DFT results

crystal	space group	case	theory	remark	result	measured
ordered PtIn0.5Ga0.5	P21/m	slab: large	RPBE	-	adsorption energy of H by RPBE -0.06 eV; adsorption energy of S by RPBE 0.00 eV	-
MoSn15Ge16Si32	P-4	(0 0 1) slab	DFT-r2SCAN	may be polar	surface energy 1.00 J/m²	-
LiCrSiO4	Imma	-	r2SCAN+U	-	energy of formation -2.68 eV per atom	-
HoIrPb	P-62m	-	DFT-r2SCAN	-	volume 21.6 Å³ per atom	-
V4Tc	I4/m	-	DFT-r2SCAN	-	net moment 0.00 μB per atom	-
WMoSe4	Ama2	-	DFT-HSE06	-	computed least direct gap 1.69 eV	WMoSe4 (alloy, P63/mmc): smallest direct gap 1.6 eV (80 K, reflectance)
ordered Zr3Ge0.5Si0.5	P-4	(1 2 0) slab	DFT-r2SCAN	-	work function 3.63 eV	-
molybdenum dinitride (MoN2)	P-6m2	(0001) slab	DFT-r2SCAN	-	work function 6.73 eV	-
Mg4TiV3P16O48	P-1	-	r2SCAN+U	-	density 2.97 g/cm³; energy above competing phases 28 meV/atom	-
AgCdGaTe3	Cm	-	r2SCAN+rVV10	-	volume 31.7 Å³ per atom	-
KNa3GeNb2TeO12	C2/m	-	DFT-r2SCAN	-	density 4.24 g/cm³; energy above competing phases 98 meV/atom; cohesive energy 4.98 eV/atom	-
La4IrCu2Si3HI	R3m	-	DFT-r2SCAN	-	density 6.73 g/cm³; energy above competing phases 50 meV/atom; cohesive energy 4.89 eV/atom; states at Fermi level 0.43 per eV per atom	-